{"compound": "MnP-type PdSi", "space_group": "Pnma, orthorhombic", "method": "PET-OMat-S (machine-learned potential)", "volume [Å³ per atom]": 15.1, "experimental value": "volume 14.65 Å³/atom (diffraction)"}
{"compound": "SnSSe", "space_group": "P21/m", "system": "sheet, 1 layer", "method": "HSE06@PBE", "electron affinity [eV]": 5.00}
{"compound": "H2CdO2", "space_group": "P-3m1", "system": "sheet, 4 layers", "method": "HSE06@PBE", "electron affinity [eV]": 2.10}
{"compound": "(010)-oriented high-temperature LaBO3 surface", "system": "7.7 Å thick", "method": "HSE06 hybrid DFT", "ionization potential [eV]": 7.31}
{"compound": "Hf2Zr2Te3S2Se3", "system": "sheet", "method": "HSE06 hybrid DFT", "remark": "doubtful: the step to a band edge, which was taken from another method's bands, may not hold here", "calculated band gap [eV]": 0.00}
{"compound": "(010)-oriented orthorhombic TlYBr4 surface", "space_group": "Cmmm, orthorhombic", "system": "5.2 Å thick", "method": "DFT (PBE)", "calculated smallest direct gap [eV]": 3.305}
{"compound": "hexagonal Zr3O", "space_group": "P6322, hexagonal", "method": "SCAN", "density of states within about 0.4 eV of the Fermi level [states/eV per atom]": 0.645}
{"compound": "In3Al2P3As2", "space_group": "Cm", "method": "PET-OMat-S (machine-learned potential)", "energy of formation [eV per atom]": -0.35}
{"compound": "rhombohedral Mn2SSe", "space_group": "R-3m, rhombohedral", "system": "Br-for-Se substitution, 1 out of 7", "method": "DFT (PBEsol)", "remark": "doubtful", "net spin moment of the cell [μB]": 0.001, "largest spin moment on one atom [μB]": 3.902}
{"compound": "Au4In7Sn", "space_group": "P-43m", "system": "Hg substituting for In (site 1 of 3), 1 in 14", "method": "DFT (PBE)", "lattice constant a [Å]": 6.709, "mean distance from the doped site to its 4 nearest neighbours [Å]": 2.953, "change in volume per atom [%]": 0.116}
{"compound": "triclinic Ga4TeS3Se2", "space_group": "P1, triclinic", "method": "DFT (PBEsol)", "volume [Å³ per atom]": 24.0}
{"compound": "cubic CuCs2F6", "space_group": "Fm-3m, cubic", "system": "neutral N interstitial defect, 36-atom cell, chemical potentials of the pure elements", "method": "DFT-LDA", "remark": "doubtful: it includes the strain energy of another functional's geometry", "defect formation energy [eV]": -0.10}
{"compound": "rhombohedral Ga2InAlO6", "space_group": "R3, rhombohedral", "method": "DFT-LDA", "transverse speed of sound in a polycrystal [km/s]": 3.956, "elastic Debye temperature [K]": 612.8}
{"compound": "(110)-oriented tetragonal PdCoFe2 surface", "space_group": "P4/mmm, tetragonal", "system": "3.9 Å thick", "method": "DFT-LDA", "net moment [μB per atom]": 2.01}
{"compound": "(10-10)-oriented wurtzite InN surface", "system": "12.3 Å thick", "method": "DFT (PBE)", "electron affinity [eV]": 4.95, "experimental value": "InN (P63mc): electron affinity 5.8 eV (approximate)"}
{"compound": "RuNiGe2", "space_group": "P4/mmm", "method": "DFT (PBE)", "remark": "doubtful: it includes the strain energy of another functional's geometry", "energy of formation [eV per atom]": -0.11}
{"compound": "monoclinic Zn2Hg3BeS6", "space_group": "Cm, monoclinic", "method": "DFT (PBEsol)", "energy of formation [eV per atom]": -0.46}
{"compound": "Cs2ZrI6", "space_group": "Fm-3m", "system": "(111) surface, 13.3 Å film", "method": "TPSS", "remark": "doubtful: it includes the strain energy of another functional's geometry", "surface energy [J/m²]": 0.02}
{"compound": "(100)-oriented t-HfO2 surface", "system": "10.8 Å thick", "method": "MACE-MPA-0 (machine-learned potential)", "remark": "doubtful: the cells may differ in a second way, such as a distortion that only some of them made, so their differences needn't come from the stated change", "surface energy [J/m²]": 1.01}
{"compound": "(100)-oriented monoclinic Ni2GeSi surface", "space_group": "P21, monoclinic", "system": "13.7 Å thick", "method": "DFT-LDA", "remark": "doubtful: it includes the strain energy of another functional's geometry", "surface energy [J/m²]": 1.00}
{"compound": "(11-20)-oriented trigonal PdK2C2 surface", "space_group": "P-3m1, trigonal", "system": "7.8 Å thick", "method": "HSE06@PBE", "ionization potential [eV]": 3.86}
{"compound": "(110)-oriented half-Heusler PtMnSb surface", "system": "4.4 Å thick", "method": "DFT (PBE)", "density of states within about 0.2 eV of the Fermi level [states/eV per atom]": 0.728, "spin polarisation near the Fermi level [%]": 46.43, "largest spin moment on one atom [μB]": 3.985}
{"compound": "rhombohedral Si3C", "space_group": "R3m, rhombohedral", "method": "DFT (PBEsol)", "volume [Å³ per atom]": 14.2}
{"compound": "tetragonal MnMg3Te4", "space_group": "P-4m2, tetragonal", "system": "neutral Mn vacancy defect, 32-atom cell, chemical potentials of the pure elements", "method": "DFT (PBE)", "defect formation energy [eV]": 1.70}
{"compound": "(11-20)-oriented alpha-GaAgO2 surface", "space_group": "R-3m, rhombohedral", "system": "9.0 Å thick", "method": "HSE06@PBE", "ionization potential [eV]": 6.24}
{"compound": "rhombohedral Bi4TeSe5", "space_group": "R3m, rhombohedral", "method": "PET-MAD-S 1.6+D3(BJ) (machine-learned potential)", "remark": "doubtful: the cell and its end members may not have kept one structure", "energy of mixing from Bi2Te3 and Bi2Se3 in the R-3m structure [meV/atom]": -3.136}
{"compound": "Sn2ZrHfSe8", "system": "2D slab", "method": "PW91", "density of states within about 0.4 eV of the Fermi level [states/eV per atom]": 0.215}
{"compound": "(001)-oriented monoclinic ZrHfSr2O6 surface", "space_group": "P21/c, monoclinic", "system": "8.8 Å thick", "method": "DFT (PBEsol)", "electron affinity [eV]": 2.26}
{"compound": "rhombohedral CrSiTe3", "space_group": "R-3, rhombohedral", "method": "vdW-DF-cx", "remark": "doubtful: the result may have an error that comes from the set-up or the analysis", "mean electron mass [electron masses]": 0.36}
{"compound": "beta-SnF2", "space_group": "P212121", "system": "(001) surface, 8.2 Å film", "method": "DFT (PBEsol)", "mean distance to the nearest neighbour [Å]": 2.073, "distance between the film's outermost nuclei [Å]": 6.989, "shortest distance between two atoms [Å]": 2.071}
{"compound": "CdO", "system": "(110) thin film, ~9 Å thick, outermost Cd replaced by Mg", "method": "WC", "ionization potential [eV]": 5.19}
{"compound": "MgZn5Al4N8", "space_group": "C2", "method": "PET-OMAD-S+D3(BJ) (machine-learned potential)", "remark": "doubtful: the cell and its end members may not have kept one structure", "energy of mixing from Mg3Al2N4 and Zn3Al2N4 in the C2/c structure [meV/atom]": 9.459}